Q: What does rev-vdW-DF2 give for rhombohedral BiGaN [R-3m]?
A: The volume is 19.1 Å³ per atom.

Task: estimate the TPSS result for monoclinic K2O5Sn2 [C2/m].
Answer: volume 18.6 Å³ per atom

Task: estimate the SevenNet-0 (machine-learned potential) result for Ta8Nb2MoW [I4/mmm].
Answer: volume 17.8 Å³ per atom

Task: estimate the PET-MAD-S 1.6 (machine-learned potential) result for rhombohedral Cd3Hg2S5 [R3m].
Answer: volume 25.7 Å³ per atom

Q: What does SevenNet-l3i5 (machine-learned potential) give for trigonal NbTa5 [P-3m1] (-0.75% uniaxial strain along [0001])?
A: The volume is 18.3 Å³ per atom.

Q: What does HISS give for Gd4BiSbO4 [P4/mmm]?
A: The volume is 20.6 Å³ per atom.

Q: What does r2SCAN give for tetragonal Al2CuTi2 [I4mm] (-2% biaxial strain in the (001) plane)?
A: The volume is 14.7 Å³ per atom.

Task: estimate the PBEsol result for BeHg4Se5 [I-4] (+1.6% biaxial strain in the (100) plane).
Answer: volume 26.2 Å³ per atom

Q: What does rev-vdW-DF2 give for tetragonal Ag2AuS2 [I4/mmm]?
A: The volume is 20.4 Å³ per atom.

Task: estimate the LDA result for orthorhombic Br8CdCu4Hg [Amm2].
Answer: volume 24.3 Å³ per atom

Task: estimate the PET-MAD-S 1.6 (machine-learned potential) result for orthorhombic NbNi2Si2Ta [Pmn21] (at 8 GPa).
Answer: volume 12.8 Å³ per atom

Task: estimate the r2SCAN+rVV10 result for triclinic Cl10H6Pb4Si4 [P-1] (at 1.5 GPa).
Answer: volume 21.9 Å³ per atom

Task: estimate the r2SCAN result for Pt2Al [Pmma] (-3% biaxial strain in the (100) plane).
Answer: volume 14.2 Å³ per atom

Q: What does EAM (force field) give for A15 AlMo3 (-1% uniaxial strain along [111])?
A: The volume is 16.4 Å³ per atom.

Task: estimate the PBEsol result for Cu4ZnCdSi2S4Se4 [P1].
Answer: volume 19.7 Å³ per atom

Task: estimate the PET-OMat-S (machine-learned potential) result for rhombohedral AlPtSr2 [R3m] (+2.4% biaxial strain in the (0001) plane).
Answer: volume 36.4 Å³ per atom

Task: estimate the r2SCAN result for monoclinic In6NP2Sn6 [C2/m].
Answer: volume 24.6 Å³ per atom

Task: estimate the r2SCAN result for orthorhombic BrCl3Cs2I2Sn [Fmm2].
Answer: volume 37.7 Å³ per atom

Task: estimate the MACE-MPA-0 (machine-learned potential) result for trigonal Ba3CaO8Rh2 [P-3m1].
Answer: volume 17.4 Å³ per atom

Task: estimate the MACE-MPA-0 (machine-learned potential) result for Ti4NbCo5 [P4/mmm].
Answer: volume 13.5 Å³ per atom

Task: estimate the PBEsol result for tetragonal Cu6NiZn [P4/mmm] (-1.5% biaxial strain in the (001) plane).
Answer: volume 11.3 Å³ per atom

Task: estimate the MACE-MPA-0 (machine-learned potential) result for HgVF6 [R-3].
Answer: volume 16.2 Å³ per atom

Task: estimate the PBEsol result for rhombohedral AlCuS2 [R-3m].
Answer: volume 18.3 Å³ per atom
When AlCuS2 (I-42d) is measured, the volume is 18.57 Å³/atom (diffraction).

Q: What does PBEsol give for FeCo2S4 [C2/m]?
A: The volume is 13.0 Å³ per atom.

Q: What does PET-OMat-S (machine-learned potential) give for antifluorite potassium hexabromoiridate?
A: The volume is 32.1 Å³ per atom.

Task: estimate the r2SCAN result for tetragonal FH5Rb2Sn [I4mm] (+2.25% uniaxial strain along [100]).
Answer: volume 17.7 Å³ per atom

Q: What does MS-B86bl give for monoclinic C3Cr2Y2 [C2/m] (-2% biaxial strain in the (001) plane)?
A: The volume is 13.2 Å³ per atom.

Q: What does r2SCAN give for cubic InNi6O8 [Fm-3m]?
A: The volume is 11.9 Å³ per atom.

Task: estimate the PBEsol result for Sr2CoPd3Ga4 [P-4m2].
Answer: volume 18.9 Å³ per atom

Task: estimate the N12 result for orthorhombic AlNaSe4Zn2 [Fmm2].
Answer: volume 24.2 Å³ per atom

Task: estimate the PBEsol result for tetragonal CdS4TeZn4 [I4/m].
Answer: volume 18.1 Å³ per atom

Q: What does PBEsol give for tetragonal Cu4Se5Te [I4/m]?
A: The volume is 18.0 Å³ per atom.